First-principles data

According to HSE06+D3(BJ), 1T-HfTe2 [P-3m1, No. 164] (pressure: 1.5 GPa) has a calculated energy band gap of 0.00 eV.
According to DFT-HSE06, Nb2TaMo [Pmmm, No. 47] has a calculated energy band gap of 0.00 eV.
At the DD-r²SCANH level, ZnAl2SiO6 [R3, No. 146] shows a calculated energy band gap of 8.47 eV.
According to DFT-HSE06, Al6P2AsSb3 [P3m1] has a calculated energy band gap of 0.88 eV.
At the HSE12s level, Sc2HfN3 [Immm] shows a calculated energy band gap of 0.00 eV.
At the BEEF-vdW level, ScNbO4 [I41/a, No. 88] shows a calculated energy band gap of 3.37 eV. In the lab, ScNbO4 (monoclinic wolframite-type, P2/c) shows a band gap of 4.8 eV (powder, UV-vis diffuse reflectance).
According to DFT-HSE06, La5LuIn2N2 [I4/mmm] has a calculated energy band gap of 0.00 eV.
According to r²SCAN0, MgHfF6 [Fm-3m, No. 225] has a calculated energy band gap of 10.97 eV.